NbCrSr2O6 (C2/m, #12), alternating spin-up and spin-down (110) planes by PBEsol -> V/N 12.0 A^3/atom
C8H10P2 (P21/c, #14), under 1 GPa pressure by rVV10 -> V/N 9.9 A^3/atom
inverse perovskite InTi3N by PBEsol -> V/N 14.3 A^3/atom
Ti6Al2PN (C2/m) by PBEsol -> V/N 15.0 A^3/atom
ordered In1.5Ga0.5S2Te (Cm, #8), under 6 GPa pressure by PBEsol -> V/N 24.0 A^3/atom
TiCdK2O4 (I-4, #82) by AM05 -> V/N 17.7 A^3/atom
ordered Y2AgIn0.5Ga0.5 (R-3m, #166) by PET-OMat-S (machine-learned potential) -> V/N 24.7 A^3/atom
InNi4U (F-43m, #216), +1.5% axial strain in the [110] direction by PBEsol -> V/N 13.9 A^3/atom
B-Ta2O5 (C2/c) by WC -> V/N 11.8 A^3/atom; vs experiment: Ta2O5 (Pmmm): volume 12.73 Å³/atom (diffraction)
Ba2Al2O5 (P4/mmm), at 20 GPa by HSE06 -> V/N 11.8 A^3/atom
PdB2F8 (C2/m) by rev-vdW-DF2 (remark: doubtful) -> V/N 12.8 A^3/atom
GaLaN2 (P3121, #152) by HSE06 -> V/N 15.1 A^3/atom
TiMoSe4 (Cmm2) by SCAN+rVV10 -> V/N 21.5 A^3/atom
Sc3InAlN5 (R3m), -1.5% biaxial strain in the (10-10) plane by PBEsol -> V/N 10.7 A^3/atom
AgCo2Ge4 (R-3m, #166) by LDA -> V/N 15.0 A^3/atom
MgAu2F12 (P-4m2), at 2 GPa by PET-OMat-S+D3(BJ) (machine-learned potential) -> V/N 14.6 A^3/atom
Cu2VGe (I4/mmm, #139), +1% axial strain in the [110] direction by r2SCAN -> V/N 13.0 A^3/atom
Sn4Au3Ba2As (P-4m2, #115) by vdW-DF-cx -> V/N 26.0 A^3/atom
six-layer hexagonal barium ruthenate by r2SCAN -> V/N 13.2 A^3/atom; vs experiment: BaRuO3 (R-3m): volume 13.78 Å³/atom (diffraction)
Mo5W2Ta (P4/mmm, #123) by MS1 -> V/N 15.8 A^3/atom
Y5PAs4 (Immm) by PET-MAD-S 1.6 (machine-learned potential) -> V/N 24.3 A^3/atom
Mg2SnPb2Se5 (I4mm, #107) by r2SCAN -> V/N 26.2 A^3/atom
ordered Hg0.125Cd0.875S0.75Se0.25 (P3m1, #156) by PBEsol+D3(BJ) -> V/N 24.6 A^3/atom
Zn2MgO3 (P-3m1, #164) by PBEsol -> V/N 9.6 A^3/atom
tetragonal strontium stannate, -3% isotropic strain within the (001) plane by r2SCAN -> V/N 12.8 A^3/atom; vs experiment: unstrained SrSnO3 (Pnma): volume 13.07 Å³/atom (diffraction)
TiHf2S4Se2 (Cm, #8) by rev-vdW-DF2 -> V/N 21.9 A^3/atom
InZnPd4Sc2 (R-3m, #166), +0.75% isotropic strain within the (11-20) plane by PET-OMAD-S (machine-learned potential) -> V/N 16.4 A^3/atom
Al2Cu3AgIr2 (R3m, #160) by PET-MAD-S 1.6 (machine-learned potential) -> V/N 13.3 A^3/atom
ErSeBr (Pmmn, #59) by r2SCAN+D3(BJ) (remark: not the ground state) -> V/N 30.1 A^3/atom
SrGa2As2 (R-3m) by SevenNet-l3i5 (machine-learned potential) -> V/N 25.3 A^3/atom
NiPdSi2 (P4mm) by r2SCAN -> V/N 12.8 A^3/atom
YPt2B2C (I4/mmm) by HSE06 -> V/N 12.7 A^3/atom